Relaxed structures from a DFT study of Li on Hf's site in HfO2 (P42/nmc)

They can include metastable forms and reference structures, such as a clean host or a free molecule. Learned potentials proposed many of the starting structures, and made any amorphous part.

A periodic cell (Hf47LiO96, charge -1), relaxed in r2SCAN:
144
Lattice="0 -7.1528 10.4038 7.1528 -10.7293 0 7.1528 10.7293 0" pbc="T T T"
O 0.851 0.947 0.177
O 4.482 0.982 0.171
O 4.428 -6.192 0.291
O 8.012 -6.247 0.28
O 4.5 -2.605 0.303
O 8.009 -2.645 0.29
O 11.615 -2.647 0.283
O 8.107 0.929 0.332
O 11.516 0.938 0.329
O 4.468 4.472 0.288
O 8.054 4.548 0.295
O 7.987 8.134 0.299
Hf 7.988 -8.055 1.318
Hf 7.993 -4.46 1.282
Hf 11.587 -4.452 1.261
Hf 4.439 -4.386 1.314
Hf 8.049 -0.853 1.308
Hf 11.541 -0.851 1.301
Hf 0.745 -0.757 1.288
Hf 4.535 -0.739 1.261
Hf 8.011 2.75 1.3
Hf 11.568 2.745 1.308
Hf 7.983 6.347 1.315
Hf 4.418 2.686 1.356
O 6.192 -7.864 2.283
O 9.774 -7.902 2.288
O 6.233 -4.457 2.302
O 9.804 -4.464 2.255
O 2.637 -4.369 2.309
O 6.263 -0.958 2.326
O 13.327 -0.963 2.333
O 2.642 -0.938 2.263
O 9.797 -0.832 2.336
O 9.796 2.689 2.346
O 6.244 2.819 2.291
O 6.187 6.264 2.301
O 7.873 -9.798 2.692
O 4.54 0.917 2.687
O 4.383 -6.19 2.891
O 7.987 -6.184 2.921
O 0.817 -2.728 2.878
O 4.459 -2.728 2.877
O 8.045 -2.714 2.889
O 11.543 -2.7 2.879
O 7.977 0.888 2.936
O 11.622 0.902 2.923
O 4.445 4.483 2.938
O 8.048 4.524 2.884
O 2.631 -0.769 3.734
Hf 9.782 -6.345 3.844
Hf 2.639 -2.843 3.849
Hf 6.238 -2.689 3.835
Hf 13.336 -2.698 3.837
Li 2.537 1.207 3.767
Hf 6.287 -9.89 3.92
Hf 2.637 -6.352 3.922
Hf 6.182 -6.265 3.912
Hf 9.796 -2.811 3.931
Hf 6.134 0.847 3.891
Hf 9.794 0.833 3.919
Hf 6.256 4.452 3.923
O 6.131 -8.091 4.87
O 2.659 -4.563 4.944
O 9.819 -4.594 4.939
O 6.058 -4.404 4.899
O 13.58 -4.415 4.886
O 6.271 -0.961 4.947
O 9.825 -0.99 4.908
O 6.349 2.626 4.877
O 9.822 2.638 4.939
O 6.204 -11.7 4.953
O 9.815 -7.923 5.061
O 4.384 -9.898 5.543
O 7.89 -9.857 5.474
O 4.447 -6.277 5.493
O 7.808 -6.259 5.521
O 11.843 -6.262 5.546
O 8.065 -2.764 5.484
O 11.582 -2.771 5.476
O 1.135 -2.56 5.496
O 4.197 -2.56 5.482
O 4.588 0.868 5.48
O 8.034 4.445 5.492
O 8.134 0.832 5.552
Hf 0.892 -4.454 6.432
Hf 4.422 -4.453 6.431
Hf 4.457 -8.089 6.496
Hf 8.06 -8.091 6.455
Hf 11.554 -8.099 6.454
Hf 8.021 -4.521 6.549
Hf 8.067 -0.974 6.476
Hf 11.554 -0.979 6.472
Hf 8.011 2.639 6.495
Hf 7.898 -11.585 6.562
Hf 11.592 -4.521 6.559
Hf 4.57 -0.859 6.558
O 9.812 -11.395 7.207
O 6.251 -7.97 7.504
O 2.656 -7.936 7.54
O 6.2 -4.369 7.496
O 9.804 -4.442 7.53
O 13.421 -4.368 7.492
O 2.658 -4.333 7.523
O 9.812 -0.851 7.539
O 6.219 2.761 7.514
O 6.128 -11.555 7.565
O 9.808 -8.056 7.57
O 6.336 -0.821 7.56
O 0.879 -6.135 8.041
O 4.437 -6.14 8.039
O 8.014 -13.232 8.107
O 7.981 -9.812 8.095
O 4.425 -9.672 8.135
O 8.034 -6.163 8.121
O 11.582 -6.152 8.13
O 11.58 -2.661 8.097
O 8.036 -2.65 8.098
O 4.452 -2.504 8.11
O 4.484 0.925 8.092
O 8.04 1.051 8.141
Hf 9.81 -9.789 9.047
Hf 6.205 -6.195 9.047
Hf 13.415 -6.206 9.043
Hf 6.218 -13.372 9.12
Hf 6.202 -9.778 9.138
Hf 2.656 -9.732 9.143
Hf 2.66 -6.226 9.063
Hf 2.653 -2.716 9.101
Hf 6.246 -2.642 9.118
Hf 9.809 -2.605 9.138
Hf 6.259 0.958 9.133
Hf 9.807 -6.202 9.168
O 9.825 -11.599 9.996
O 6.179 -15.174 10.098
O 6.24 -11.581 10.126
O 6.234 -7.954 10.133
O 9.82 -8.039 10.135
O 13.369 -7.956 10.14
O 2.65 -4.456 10.119
O 6.351 -4.436 10.089
O 9.811 -4.395 10.133
O 6.249 -0.846 10.13
O 9.819 -0.797 10.127
O 2.685 -7.962 10.196

A periodic cell (Hf19LiO40, charge -1), relaxed in r2SCAN with forces of up to 0.28 eV/Å left:
60
Lattice="3.5764 7.1528 -5.2019 3.5764 7.1528 5.2019 7.1528 -3.5764 -5.2019" pbc="T T T"
O 9.872 2.406 -8.04
O 8.225 4.258 -7.464
Hf 6.428 4.523 -6.566
Hf 9.989 4.348 -6.38
O 10.123 6.265 -5.693
O 9.939 2.51 -5.43
O 6.278 2.853 -5.393
O 6.159 6.228 -5.368
O 13.357 10.059 -5.389
O 8.077 7.823 -5.076
O 8.007 0.88 -5.003
O 8.176 4.501 -4.904
O 11.923 8 -4.94
O 4.114 4.458 -4.764
Hf 11.489 6.234 -3.977
Hf 4.389 6.402 -3.963
Hf 8.173 9.587 -4.043
Hf 7.974 -0.871 -3.857
Hf 8.089 2.65 -3.923
Hf 11.648 9.829 -3.866
Hf 4.547 2.789 -3.721
Hf 7.83 6.183 -3.731
O 6.164 -0.639 -3.056
O 2.576 2.722 -3.025
O 9.772 5.998 -3.044
O 6.345 9.942 -2.968
O 6.373 2.632 -2.844
O 9.818 2.743 -2.832
O 6.036 5.985 -2.829
O 9.78 9.947 -2.776
O 8.114 7.967 -2.561
O 4.295 8.083 -2.561
O 8.113 0.889 -2.395
O 4.435 1.087 -2.353
O 11.409 8.009 -2.379
O 7.983 4.515 -2.229
O 8.135 12.005 -2.101
O 4.446 4.095 -2.016
O 6.368 9.805 -1.487
Hf 6.259 0.857 -1.446
Hf 2.517 4.379 -1.409
Hf 9.86 4.576 -1.415
Hf 2.704 0.853 -1.287
Li 6.111 7.88 -1.3
Hf 9.639 8.254 -1.266
Hf 6.299 11.89 -1.278
Hf 6.223 4.515 -1.102
O 9.665 6.344 -0.429
O 6.337 2.505 -0.183
O 2.817 2.661 -0.243
O 6.235 6.306 -0.17
O 0.897 1.028 0.153
O 8.065 8.281 0.228
O 4.417 8.014 0.3
O 7.901 4.494 0.393
O 4.764 4.382 0.558
Hf 7.987 6.44 1.071
Hf 4.606 6.222 1.367
O 6.462 6.284 2.428
O 4.534 7.979 2.857

A periodic cell (Hf47LiO96, charge -1), relaxed in r2SCAN:
144
Lattice="0 -7.1528 10.4038 7.1528 -10.7293 0 7.1528 10.7293 0" pbc="T T T"
O 0.842 0.833 0.18
O 4.482 0.805 0.165
O 4.507 -6.251 0.281
O 8.065 -6.316 0.304
O 4.505 -2.689 0.297
O 8.12 -2.716 0.285
O 11.551 -2.712 0.281
O 8.089 0.907 0.279
O 11.569 0.91 0.283
O 4.449 4.4 0.304
O 7.986 4.472 0.286
O 7.979 8.035 0.296
Hf 8.023 -0.916 1.246
Hf 4.548 2.541 1.249
Hf 7.926 -8.16 1.268
Hf 4.434 -4.469 1.304
Hf 8.013 -4.519 1.298
Hf 11.607 -4.528 1.291
Hf 0.853 -0.888 1.331
Hf 4.467 -0.898 1.349
Hf 11.605 -0.916 1.251
Hf 8.055 2.672 1.299
Hf 11.569 2.681 1.294
Hf 8.033 6.258 1.306
O 9.812 -0.883 2.248
O 6.196 -7.954 2.317
O 9.823 -7.976 2.273
O 6.211 -4.469 2.285
O 9.809 -4.537 2.302
O 2.66 -4.434 2.326
O 2.657 -1.01 2.269
O 6.284 -1.04 2.274
O 13.351 -1.022 2.28
O 9.813 2.626 2.29
O 6.269 2.792 2.312
O 6.26 6.269 2.287
O 7.905 -9.84 2.692
O 4.585 0.88 2.68
O 4.397 -6.208 2.87
O 7.992 -6.189 2.868
O 0.851 -2.678 2.936
O 4.464 -2.673 2.936
O 8.063 -2.74 2.889
O 11.562 -2.726 2.883
O 7.991 0.932 2.891
O 11.63 0.923 2.898
O 8.073 4.527 2.878
O 4.476 4.577 2.875
O 9.831 -8.132 3.747
Li 2.611 0.63 3.706
Hf 6.207 -6.19 3.818
Hf 9.809 -6.053 3.84
Hf 6.256 4.547 3.819
Hf 6.301 -9.739 3.888
Hf 6.283 -2.613 3.924
Hf 9.812 -2.568 3.889
Hf 13.341 -2.614 3.92
Hf 2.653 -2.525 3.863
Hf 6.174 1.003 3.894
Hf 9.813 0.998 3.891
Hf 2.656 -6.049 3.958
O 6.367 -0.791 4.85
O 6.108 -11.525 4.858
O 6.173 -7.923 4.93
O 6.391 -4.483 4.893
O 13.261 -4.477 4.904
O 9.811 -4.334 4.941
O 9.81 -0.82 4.874
O 6.305 2.817 4.929
O 9.822 2.82 4.872
O 2.667 -4.267 4.974
O 2.668 -0.919 5.039
O 7.823 -13.331 5.53
O 7.859 -9.754 5.466
O 4.35 -9.734 5.526
O 8.256 -6.318 5.469
O 11.38 -6.311 5.466
O 4.394 -6.11 5.452
O 4.668 -2.606 5.537
O 8.011 -2.623 5.512
O 11.613 -2.628 5.505
O 4.63 0.983 5.471
O 8.116 1.003 5.519
O 8.103 4.617 5.469
Hf 4.401 -7.911 6.419
Hf 11.578 -4.45 6.442
Hf 8.039 -4.444 6.444
Hf 8.064 2.817 6.439
Hf 8.074 -11.501 6.454
Hf 7.905 -8.029 6.538
Hf 11.719 -8.022 6.54
Hf 0.864 -4.351 6.547
Hf 4.441 -4.352 6.548
Hf 4.402 -0.77 6.452
Hf 7.996 -0.8 6.478
Hf 11.619 -0.81 6.489
O 9.812 -8.169 7.121
O 6.267 -11.63 7.49
O 2.66 -8.047 7.507
O 6.121 -8.046 7.541
O 6.261 -4.522 7.496
O 9.814 -4.528 7.523
O 13.354 -4.504 7.503
O 9.799 -0.964 7.489
O 6.208 -0.903 7.491
O 6.339 2.697 7.544
O 9.815 -11.542 7.557
O 2.654 -4.447 7.559
O 0.887 -6.234 8.045
O 4.422 -6.233 8.034
O 8.041 -13.474 8.128
O 4.431 -9.962 8.125
O 8.003 -9.786 8.083
O 8.024 -6.37 8.084
O 11.6 -6.36 8.085
O 4.432 -2.753 8.13
O 8.012 -2.746 8.095
O 11.604 -2.711 8.088
O 8.031 0.8 8.114
O 4.473 0.944 8.08
Hf 6.23 -13.426 9.094
Hf 2.651 -9.858 9.101
Hf 6.218 -9.869 9.101
Hf 9.815 -9.906 9.097
Hf 2.656 -6.309 9.083
Hf 6.207 -6.306 9.055
Hf 13.41 -6.296 9.074
Hf 9.811 -6.194 9.098
Hf 6.234 -2.709 9.104
Hf 9.806 -2.652 9.051
Hf 6.246 0.863 9.112
Hf 2.659 -2.776 9.187
O 9.833 -8.045 9.946
O 6.274 -15.233 10.118
O 9.844 -11.685 10.122
O 6.314 -11.644 10.099
O 2.645 -8.081 10.092
O 6.342 -8.066 10.096
O 13.316 -8.064 10.104
O 6.216 -4.526 10.114
O 9.825 -4.422 10.114
O 6.181 -0.922 10.099
O 9.817 -0.903 10.131
O 2.676 -4.563 10.207

A periodic cell (Hf19LiO40, charge +2, atomic moments summing to 0.9 μB), relaxed in r2SCAN with forces of up to 0.19 eV/Å left:
60
Lattice="3.5764 7.1528 -5.2019 3.5764 7.1528 5.2019 7.1528 -3.5764 -5.2019" pbc="T T T"
O 9.849 2.834 -7.986
O 7.895 4.425 -7.548
Hf 9.627 4.548 -6.538
Hf 6.211 4.426 -6.44
O 13.487 9.842 -5.5
O 6.277 2.688 -5.385
O 10.317 2.988 -5.415
O 6.042 6.183 -5.434
O 10.076 6.183 -5.358
O 8.084 4.517 -4.964
O 7.983 7.925 -5.029
O 8.31 1.118 -4.901
O 11.676 8.12 -4.893
Hf 8.076 -0.756 -3.964
Hf 4.38 6.074 -4.023
Hf 8.031 9.674 -3.92
Hf 11.625 9.913 -3.878
Hf 4.531 2.567 -3.837
Hf 7.992 2.791 -3.79
Hf 7.92 6.273 -3.765
Hf 11.543 6.472 -3.671
O 6.302 10.132 -2.999
O 9.798 2.531 -2.874
O 6.239 -1.053 -2.833
O 6.251 2.771 -2.79
O 6.126 6.086 -2.834
O 9.737 6.32 -2.763
O 9.806 9.758 -2.831
O 7.98 8.041 -2.479
O 4.326 4.373 -2.389
O 8.132 11.743 -2.39
O 4.571 0.895 -2.34
O 7.928 0.88 -2.348
O 8.054 4.479 -2.265
O 11.681 7.992 -2.303
O 4.598 8.399 -2
Hf 6.238 11.702 -1.491
Hf 2.684 0.876 -1.403
Hf 9.671 8.104 -1.358
Hf 6.123 4.468 -1.318
Li 6.69 7.377 -1.344
Hf 6.288 0.846 -1.184
Hf 9.844 4.561 -1.18
Hf 2.719 4.646 -1.122
O 5.24 8.481 -0.784
O 2.543 2.664 -0.425
O 5.695 9.714 -0.434
O 6.26 2.677 -0.2
O 10.035 6.394 -0.243
O 6.202 6.071 -0.063
O 4.352 4.358 0.247
O 8.109 8.028 0.198
O 7.751 11.374 0.153
O 8.236 4.509 0.313
O 0.826 0.885 0.529
Hf 8.007 6.306 1.297
Hf 4.545 6.085 1.375
O 6.235 9.506 2.112
O 6.309 6.386 2.413
O 4.363 8.014 2.78

A periodic cell (Hf19LiO40, charge +2, atomic moments summing to 0.9 μB), relaxed in r2SCAN with forces of up to 0.43 eV/Å left:
60
Lattice="3.5764 7.1528 -5.2019 3.5764 7.1528 5.2019 7.1528 -3.5764 -5.2019" pbc="T T T"
O 9.477 2.654 -7.863
O 10.643 3.569 -7.828
O 10.068 6.167 -7.812
O 7.949 4.863 -7.399
Hf 9.588 4.575 -6.235
O 6.5 2.657 -5.652
O 6.028 6.197 -5.704
O 9.65 2.656 -5.354
O 13.423 9.744 -5.352
O 9.691 6.361 -5.245
O 4.505 4.276 -5.147
O 11.55 7.913 -5.061
O 8.004 0.852 -4.988
O 7.815 8.023 -4.893
O 8.031 4.552 -4.787
Hf 4.581 6.105 -4.171
Hf 11.45 9.598 -4.021
Hf 8.071 -0.832 -3.929
Hf 4.208 2.623 -3.937
Hf 7.933 2.693 -3.914
Hf 11.606 6.129 -3.92
Hf 7.925 9.807 -3.854
Hf 4.687 -0.814 -3.716
Hf 8.081 6.332 -3.7
O 9.804 10.135 -3.057
O 6.073 2.742 -2.968
O 6.179 6.102 -2.886
O 9.702 2.744 -2.791
O 6.155 9.81 -2.75
O 2.565 2.528 -2.709
O 9.859 6.09 -2.683
O 4.189 4.476 -2.615
O 11.523 8.061 -2.467
O 7.899 11.658 -2.501
O 7.988 1.009 -2.401
O 8.23 8.134 -2.446
O 4.442 0.735 -2.291
O 7.966 4.391 -2.218
Hf 5.996 4.329 -1.604
Hf 9.712 11.514 -1.433
Hf 6.276 0.83 -1.293
Hf 9.809 4.369 -1.334
Hf 2.579 4.527 -1.281
Li 6.617 8.369 -1.305
Hf 6.187 11.489 -1.291
Hf 2.653 0.981 -1.159
Hf 9.804 7.913 -1.189
O 6.283 2.637 -0.356
O 2.729 2.799 -0.159
O 9.866 6.158 -0.095
O 6.173 9.825 -0.076
O 4.521 4.627 -0.024
O 7.19 5.299 -0.025
O 4.238 8.009 0.205
O 8.221 8.044 0.301
O 1.058 0.919 0.365
O 8.249 4.379 0.378
Hf 4.19 6.248 1.267
O 6.197 6.304 1.75
O 4.492 7.83 2.885

A periodic cell (Hf19LiO40, charge +1), relaxed in r2SCAN with forces of up to 0.16 eV/Å left:
60
Lattice="3.5764 7.1528 -5.2019 3.5764 7.1528 5.2019 7.1528 -3.5764 -5.2019" pbc="T T T"
O 9.8 2.443 -8.098
O 8.044 4.313 -7.524
Hf 6.263 4.472 -6.571
Hf 9.837 4.606 -6.428
O 9.854 2.729 -5.478
O 6.233 6.196 -5.479
O 9.755 6.404 -5.396
O 13.399 9.895 -5.42
O 6.316 2.868 -5.33
O 4.261 4.391 -4.975
O 11.789 8 -4.957
O 8.006 0.96 -4.873
O 8.156 4.493 -4.931
O 7.785 8.102 -4.765
Hf 7.822 6.24 -4.007
Hf 8.14 9.97 -4.031
Hf 8.139 2.767 -3.859
Hf 4.392 6.262 -3.904
Hf 11.599 9.819 -3.866
Hf 7.927 -0.981 -3.834
Hf 4.625 2.714 -3.769
Hf 11.536 6.318 -3.845
O 6.344 9.744 -2.966
O 6.157 6.084 -2.875
O 6.131 -0.801 -2.8
O 6.407 2.596 -2.794
O 9.899 2.641 -2.832
O 9.704 6.111 -2.79
O 9.746 9.698 -2.756
O 4.254 8.048 -2.495
O 8.127 11.678 -2.454
O 8.759 7.169 -2.382
O 8.129 0.733 -2.327
O 4.486 4.296 -2.29
O 8.053 4.388 -2.28
O 11.569 7.91 -2.293
O 4.478 1.097 -2.188
O 6.515 9.656 -1.499
Hf 6.351 0.931 -1.358
Hf 6.345 11.768 -1.357
Hf 2.659 0.931 -1.264
Hf 2.692 4.556 -1.307
Hf 6.277 4.589 -1.261
Hf 9.823 4.479 -1.223
Li 5.793 7.849 -1.24
Hf 9.968 8.199 -0.984
O 2.641 2.765 -0.334
O 6.269 2.669 -0.175
O 9.934 6.236 -0.171
O 6.268 6.285 -0.163
O 0.967 0.86 0.231
O 4.471 4.563 0.208
O 8.044 4.487 0.316
O 8.261 8.134 0.313
O 4.36 8.175 0.254
Hf 7.98 6.345 1.206
Hf 4.562 6.382 1.246
O 6.247 9.739 1.973
O 6.31 6.385 2.386
O 4.41 8.128 2.866

A periodic cell (Hf19LiO40, charge +2, net moment 1 μB), relaxed in HSE06 with forces of up to 0.25 eV/Å left:
60
Lattice="3.5764 7.1528 -5.2019 3.5764 7.1528 5.2019 7.1528 -3.5764 -5.2019" pbc="T T T"
O 9.881 2.51 -7.958
O 8.049 4.312 -7.517
Hf 9.849 4.481 -6.613
Hf 6.302 4.481 -6.44
O 6.29 2.751 -5.353
O 10.286 6.03 -5.419
O 10.15 2.866 -5.348
O 6.157 6.314 -5.345
O 13.352 10.024 -5.319
O 8.041 4.556 -4.963
O 8.431 7.775 -4.973
O 8.353 0.953 -4.887
O 11.787 8.081 -4.883
O 4.224 4.441 -4.789
Hf 4.436 6.452 -3.996
Hf 8.319 9.571 -4.032
Hf 7.755 -0.836 -3.896
Hf 8.069 2.763 -3.938
Hf 11.645 9.929 -3.858
Hf 4.6 2.695 -3.651
Hf 7.826 6.236 -3.722
Hf 11.478 6.454 -3.684
O 6.033 -0.827 -2.754
O 6.441 2.318 -2.831
O 2.597 2.71 -2.779
O 6.055 6.111 -2.752
O 9.834 9.86 -2.751
O 9.718 2.63 -2.683
O 9.681 6.269 -2.718
O 4.311 8.133 -2.673
O 7.938 8.103 -2.486
O 8.196 0.447 -2.265
O 4.376 0.963 -2.305
O 7.928 4.475 -2.334
O 11.512 8.032 -2.248
O 7.99 11.654 -2.222
O 4.533 4.122 -2.111
Hf 2.476 0.819 -1.515
Li 6.156 7.746 -1.55
Hf 6.322 0.758 -1.292
Hf 2.671 4.543 -1.286
Hf 9.741 4.593 -1.323
Hf 9.56 8.165 -1.305
Hf 6.236 11.833 -1.152
Hf 6.205 4.62 -1.091
O 6.233 9.657 -0.934
O 2.903 2.538 -0.308
O 6.382 2.645 -0.196
O 9.785 6.39 -0.164
O 0.836 1.024 -0.082
O 5.529 9.006 -0.057
O 6.06 6.321 0.002
O 8.009 4.604 0.281
O 8.096 8.196 0.286
O 4.488 4.334 0.371
O 2.681 2.397 1.113
Hf 7.885 6.466 1.236
Hf 4.424 6.004 1.446
O 6.243 6.206 2.516
O 4.355 8.018 2.484

A periodic cell (Hf19LiO40, charge +1), relaxed in HSE06:
60
Lattice="3.5764 7.1528 -5.2019 3.5764 7.1528 5.2019 7.1528 -3.5764 -5.2019" pbc="T T T"
O 10.016 2.952 -7.919
O 10.017 6.077 -7.939
O 8.072 4.557 -7.602
Hf 6.195 4.448 -6.662
Hf 9.72 4.532 -6.373
O 6.551 2.675 -5.745
O 6.138 6.186 -5.554
O 9.701 2.742 -5.324
O 9.94 6.338 -5.348
O 13.478 9.842 -5.349
O 4.545 4.311 -5.153
O 8.055 0.878 -5.027
O 8.092 4.613 -4.971
O 7.905 7.953 -4.987
O 11.485 8.282 -5.002
O 4.744 8.064 -4.633
Hf 4.515 6.104 -4.103
Hf 4.189 2.622 -3.965
Hf 7.943 2.763 -4.002
Hf 11.602 6.5 -3.968
Hf 8.039 9.777 -3.968
Hf 8.11 -0.798 -3.927
Hf 4.615 -0.811 -3.765
Hf 7.977 6.315 -3.763
Hf 11.795 9.884 -3.718
O 6.096 2.801 -3.096
O 9.873 10.135 -3.15
O 2.52 2.403 -2.815
O 9.7 2.665 -2.791
O 6.147 6.145 -2.846
O 6.216 9.94 -2.818
O 9.853 6.182 -2.744
O 4.18 4.391 -2.611
O 11.682 8.142 -2.458
O 8.206 8.163 -2.513
O 7.963 11.664 -2.48
O 4.506 0.773 -2.382
O 7.935 0.978 -2.412
O 7.957 4.401 -2.439
Hf 5.995 4.348 -1.626
Li 6.489 8.456 -1.463
Hf 9.724 4.432 -1.4
Hf 6.184 11.613 -1.372
Hf 2.665 0.897 -1.251
Hf 6.251 0.883 -1.273
Hf 2.678 4.602 -1.186
Hf 9.786 7.938 -1.247
O 4.663 7.876 -0.981
O 5.852 2.675 -0.49
O 2.793 2.778 -0.256
O 9.878 6.163 -0.162
O 7.171 5.381 -0.145
O 6.093 10.025 -0.098
O 4.523 4.757 -0.009
O 8.126 4.346 0.115
O 8.19 8.05 0.215
O 4.484 8.05 0.442
Hf 4.346 6.213 1.459
O 6.263 6.261 2.179
O 4.408 7.752 3.063

A periodic cell (Hf19LiO40, net moment 1 μB), relaxed in HSE06 with forces of up to 0.10 eV/Å left:
60
Lattice="3.5764 7.1528 -5.2019 3.5764 7.1528 5.2019 7.1528 -3.5764 -5.2019" pbc="T T T"
O 10.007 2.939 -7.963
O 9.972 6.043 -8.01
O 8.049 4.533 -7.558
Hf 6.18 4.441 -6.652
Hf 9.716 4.539 -6.394
O 6.619 2.685 -5.738
O 6.147 6.184 -5.567
O 9.738 2.734 -5.358
O 9.959 6.353 -5.407
O 13.531 9.772 -5.41
O 4.62 4.268 -5.084
O 8.089 0.887 -5.001
O 7.922 7.964 -4.988
O 11.5 8.283 -5.008
O 8.144 4.615 -4.927
O 4.699 8.037 -4.644
Hf 4.512 6.074 -4.095
Hf 7.946 2.766 -3.997
Hf 11.601 6.509 -3.982
Hf 8.024 9.794 -3.973
Hf 8.081 -0.815 -3.937
Hf 4.225 2.607 -3.902
Hf 7.997 6.33 -3.76
Hf 11.779 9.935 -3.764
O 9.853 10.082 -3.108
O 6.132 2.762 -3.036
O 6.16 6.124 -2.911
O 2.51 2.427 -2.806
O 9.682 2.637 -2.809
O 9.861 6.174 -2.787
O 6.208 9.908 -2.838
O 4.238 4.395 -2.528
O 8.192 8.141 -2.494
O 4.46 0.765 -2.386
O 7.927 0.914 -2.408
O 7.968 4.393 -2.384
O 11.683 8.121 -2.449
O 7.944 11.654 -2.434
Hf 6.058 4.421 -1.52
Li 6.515 8.421 -1.431
Hf 6.144 11.581 -1.376
Hf 2.644 0.88 -1.263
Hf 6.21 0.915 -1.316
Hf 9.706 4.415 -1.328
Hf 9.81 7.972 -1.282
Hf 2.662 4.569 -1.19
O 4.665 7.883 -0.994
O 5.904 2.691 -0.461
O 6.89 5.976 -0.397
O 2.757 2.738 -0.268
O 9.935 6.191 -0.234
O 6.128 10.011 -0.087
O 4.476 4.647 0.104
O 8.17 4.404 0.241
O 8.295 8.098 0.254
O 4.482 8.046 0.432
Hf 8.119 6.268 1.309
Hf 4.325 6.205 1.46
O 6.246 6.198 2.179
O 4.393 7.737 3.058

A periodic cell (Hf19LiO40, charge -1), relaxed in HSE06 with forces of up to 0.39 eV/Å left:
60
Lattice="3.5764 7.1528 -5.2019 3.5764 7.1528 5.2019 7.1528 -3.5764 -5.2019" pbc="T T T"
O 9.908 2.912 -8.099
O 7.942 4.46 -7.604
Hf 6.195 4.456 -6.504
Hf 9.65 4.543 -6.478
O 6.386 2.66 -5.574
O 9.761 2.72 -5.489
O 6.255 6.239 -5.475
O 9.804 6.37 -5.518
O 13.557 9.746 -5.533
O 8.085 0.946 -4.995
O 4.608 4.35 -4.982
O 8.069 4.54 -4.97
O 7.995 8.11 -5.013
O 11.599 8.139 -5.008
O 4.605 8.008 -4.688
Hf 8.025 -0.808 -4.02
Hf 4.397 2.569 -3.96
Hf 8.011 2.729 -3.96
Hf 4.478 6.105 -3.992
Hf 8.01 6.366 -3.875
Hf 11.688 6.402 -3.931
Hf 7.962 9.803 -3.861
Hf 11.648 9.911 -3.898
O 6.33 -1.164 -2.942
O 6.197 2.715 -2.933
O 9.789 2.689 -2.918
O 6.201 6.164 -2.899
O 9.857 6.263 -2.949
O 9.815 9.841 -2.942
O 6.181 9.947 -2.9
O 2.68 2.566 -2.831
O 8.063 8.043 -2.458
O 4.496 0.805 -2.381
O 7.95 0.911 -2.399
O 4.369 4.495 -2.38
O 8.022 4.484 -2.354
O 11.687 8.083 -2.439
O 8.014 11.641 -2.367
Hf 9.797 4.399 -1.35
Hf 6.184 4.594 -1.389
Hf 9.787 8.019 -1.397
Hf 6.165 11.497 -1.363
Hf 2.67 0.88 -1.301
Hf 6.237 1.028 -1.294
Hf 2.662 4.508 -1.237
Li 6.547 7.993 -1.176
O 4.577 8.029 -1.122
O 10.06 6.228 -0.417
O 2.61 2.689 -0.298
O 6.272 2.796 -0.312
O 6.293 6.113 -0.083
O 6.244 9.909 -0.131
O 4.333 4.455 0.248
O 8.276 4.466 0.241
O 8.26 7.978 0.245
O 4.388 8.058 0.322
Hf 4.497 6.172 1.338
Hf 7.992 6.222 1.289
O 6.248 6.267 2.398
O 4.459 7.971 2.894

A periodic cell (Hf19LiO40, charge -2, net moment 1 μB), relaxed in HSE06 with forces of up to 0.10 eV/Å left:
60
Lattice="3.5764 7.1528 -5.2019 3.5764 7.1528 5.2019 7.1528 -3.5764 -5.2019" pbc="T T T"
O 9.811 2.423 -8.164
O 8.145 4.463 -7.561
Hf 6.332 4.508 -6.511
Hf 9.846 4.604 -6.407
O 6.403 2.695 -5.605
O 9.616 2.735 -5.62
O 9.783 6.404 -5.471
O 13.487 9.786 -5.52
O 6.192 6.313 -5.434
O 8.044 0.922 -4.963
O 4.566 4.38 -4.957
O 7.976 8.139 -5.012
O 11.538 8.117 -4.982
O 8.025 4.596 -4.936
O 4.42 8.03 -4.451
Hf 8.045 2.768 -3.97
Hf 11.616 6.331 -3.963
Hf 8.118 -0.76 -3.88
Hf 4.383 2.618 -3.923
Hf 8.036 6.419 -3.898
Hf 8.073 9.877 -3.897
Hf 11.657 9.866 -3.932
Hf 4.52 6.112 -3.847
O 6.227 2.531 -3.009
O 9.846 2.713 -2.986
O 9.87 9.998 -2.959
O 6.318 6.043 -2.882
O 9.798 6.049 -2.908
O 6.313 9.998 -2.895
O 6.318 -0.875 -2.846
O 2.632 2.59 -2.847
O 8.166 8.069 -2.49
O 4.472 0.88 -2.375
O 11.529 7.944 -2.386
O 8.092 0.913 -2.342
O 7.976 4.243 -2.286
O 4.454 4.388 -2.308
O 8.1 11.714 -2.315
O 4.481 7.861 -2.241
Hf 6.298 1.021 -1.39
Hf 9.759 4.398 -1.369
Hf 2.755 0.913 -1.305
Hf 2.599 4.51 -1.312
Hf 6.225 4.625 -1.268
Hf 9.78 8.01 -1.281
Li 6.387 8.082 -1.279
Hf 6.314 11.53 -1.308
O 2.531 2.669 -0.287
O 6.181 2.768 -0.331
O 9.908 6.202 -0.31
O 6.203 9.874 -0.164
O 6.261 6.25 -0.113
O 8.124 4.469 0.242
O 4.313 4.537 0.273
O 8.242 8.037 0.27
O 4.204 8.06 0.393
Hf 8.098 6.264 1.266
Hf 4.577 6.294 1.369
O 6.365 6.242 2.398
O 4.501 7.875 3.069
